DFT results

- delta-WN (P6̄m2, No. 187), -0.75% [112̄0] uniaxial strain: MACE-MPA-0 (machine-learned potential) (remark: without LO-TO splitting) highest phonon wavenumber at q = 0 (without LO–TO splitting) 581 1/cm
- rhombohedral ordered HgSe₀.₅Te₀.₅ (R3m, No. 160): DFT (PBEsol) (remark: without LO-TO splitting) highest phonon wavenumber at q = 0 (without LO–TO splitting) 161 1/cm
- trigonal ordered Cd₀.₅Zn₀.₅Te (P3m1, No. 156): Stillinger-Weber (force field) (remark: without LO-TO splitting) highest phonon wavenumber at q = 0 (without LO–TO splitting) 265 1/cm
- PbFeCO2 (P4/mmm): SevenNet-0 (machine-learned potential) (remark: without LO-TO splitting) highest phonon wavenumber at q = 0 (without LO–TO splitting) 473 1/cm
- tetragonal intermetallic TiNbRu₂ (P4/mmm, No. 123): MACE-MPA-0 (machine-learned potential) (remark: without LO-TO splitting) highest phonon wavenumber at q = 0 (without LO–TO splitting) 279 1/cm
- GeS, 2D sheet: rVV10 (remark: without LO-TO splitting) highest phonon wavenumber at q = 0 (without LO–TO splitting) 319 1/cm
- hcp Rh (P6₃/mmc, No. 194), pressure: 4.5 GPa: GFN1-xTB (tight binding) (remark: without LO-TO splitting) highest phonon wavenumber at q = 0 (without LO–TO splitting) 195 1/cm
- hexagonal diamond Si (P6₃/mmc, No. 194), -1.2% [11̄00] uniaxial strain: DFT (PBE) (remark: without LO-TO splitting) highest phonon wavenumber at q = 0 (without LO–TO splitting) 504 1/cm [experimental value: unstrained Si (4-layer polytype, P63/mmc): highest zone-centre phonon = 516 cm⁻¹ (powder, Raman at room temperature)]
- trigonal Al₂NP (P3m1, No. 156), pressure: 20 GPa: DFT (PBE) (remark: without LO-TO splitting) highest phonon wavenumber at q = 0 (without LO–TO splitting) 799 1/cm
- BN (F-43m): DFT (PBE) (remark: without LO-TO splitting) highest phonon wavenumber at q = 0 (without LO–TO splitting) 1029 1/cm [experimental value: highest zone-centre phonon = 1056 cm⁻¹ (zinc blende (cubic), Raman scattering)]
- monoclinic ordered In₀.₅GaAl₀.₅O₃ (Cm, No. 8): MACE-MPA-0 (machine-learned potential) (remark: without LO-TO splitting) highest phonon wavenumber at q = 0 (without LO–TO splitting) 693 1/cm
- CdHg3SeTe3 (Pmm2): DFT (PBEsol) (remark: without LO-TO splitting) highest phonon wavenumber at q = 0 (without LO–TO splitting) 167 1/cm
- Ga5P2As2Sb (I-4m2): MACE-MPA-0 (machine-learned potential) (remark: without LO-TO splitting) highest phonon wavenumber at q = 0 (without LO–TO splitting) 337 1/cm
- tetragonal PbCdPF (P4/nmm, No. 129): rVV10 (remark: without LO-TO splitting) highest phonon wavenumber at q = 0 (without LO–TO splitting) 278 1/cm
- SrSnTe3 (P63/mmc): DFT (PBEsol) (remark: without LO-TO splitting) highest phonon wavenumber at q = 0 (without LO–TO splitting) 168 1/cm
- CdHgZnTe3 (P3m1): DFT (PBEsol) (remark: without LO-TO splitting) highest phonon wavenumber at q = 0 (without LO–TO splitting) 179 1/cm
- trigonal ordered ZnS₀.₅Se₀.₅ (P3m1, No. 156), biaxially strained by -2.4% in the (0001) plane: DFT (PBEsol) (remark: without LO-TO splitting) highest phonon wavenumber at q = 0 (without LO–TO splitting) 342 1/cm
- CuPt-ordered InGaP2 (R3m): PBE+D3(BJ) (remark: without LO-TO splitting) highest phonon wavenumber at q = 0 (without LO–TO splitting) 354 1/cm [experimental value: InGaP2 (alloy, F-43m): highest zone-centre phonon = 372 cm⁻¹ (infrared transmission)]
- YGa2 (P6/mmm), +3% uniaxial strain along [0001], other dimensions held: MACE-MPA-0 (machine-learned potential) (remark: without LO-TO splitting) highest phonon wavenumber at q = 0 (without LO–TO splitting) 254 1/cm
- hexagonal B₂NP (P6̄m2, No. 187), pressure: 1 GPa: GFN1-xTB (tight binding) (remark: without LO-TO splitting) highest phonon wavenumber at q = 0 (without LO–TO splitting) 1369 1/cm
- monoclinic intermetallic MnFe₂Co (C2/m, No. 12): MEAM (force field) (remark: without LO-TO splitting) highest phonon wavenumber at q = 0 (without LO–TO splitting) 301 1/cm
- SrCaTi2O6 (I-42m), +4.5% shear strain between [100] and [001]: rigid-ion Morse (force field) (remark: without LO-TO splitting) highest phonon wavenumber at q = 0 (without LO–TO splitting) 881 1/cm
- BaHfZn2 (P4/mmm): r2SCAN meta-GGA (remark: without LO-TO splitting) highest phonon wavenumber at q = 0 (without LO–TO splitting) 155 1/cm
- tetragonal Ag₂HgSiTe₄ (I4̄2m, No. 121): DFT (PBEsol) (remark: without LO-TO splitting) highest phonon wavenumber at q = 0 (without LO–TO splitting) 339 1/cm
- trigonal ordered Ta₂.₅Nb₂.₅N₆ (P321, No. 150): MACE-MPA-0 (machine-learned potential) (remark: without LO-TO splitting) highest phonon wavenumber at q = 0 (without LO–TO splitting) 633 1/cm
- niccolite (NiAs): DFT (PBE) (remark: without LO-TO splitting) highest phonon wavenumber at q = 0 (without LO–TO splitting) 283 1/cm
- hexagonal CoSe (cobalt selenide) (P6₃/mmc, No. 194): r2SCAN meta-GGA (remark: without LO-TO splitting) highest phonon wavenumber at q = 0 (without LO–TO splitting) 215 1/cm
- tetragonal ordered Si₀.₂₅Ge₀.₇₅ (P4̄m2, No. 115), biaxially strained by +2.4% in the (001) plane: DFT-LDA (remark: without LO-TO splitting) highest phonon wavenumber at q = 0 (without LO–TO splitting) 390 1/cm
- cubic intermetallic MgPt₂ (Fd3̄m, No. 227), at the lattice parameters of NaPt₂: DFT (PBE) (remark: without LO-TO splitting) highest phonon wavenumber at q = 0 (without LO–TO splitting) 238 1/cm
- rhombohedral ordered AlAs₀.₅Sb₀.₅ (R3m, No. 160): DFT (PBE) (remark: without LO-TO splitting) highest phonon wavenumber at q = 0 (without LO–TO splitting) 349 1/cm
- tetragonal ordered CsCdCl₁.₅I₁.₅ (P4̄m2, No. 115): PET-OMAD-S (machine-learned potential) (remark: without LO-TO splitting) highest phonon wavenumber at q = 0 (without LO–TO splitting) 242 1/cm
- MoSSe, 2D sheet, at the lattice parameters of ZrSSe: PET-OMAD-S (machine-learned potential) (remark: without LO-TO splitting) highest phonon wavenumber at q = 0 (without LO–TO splitting) 242 1/cm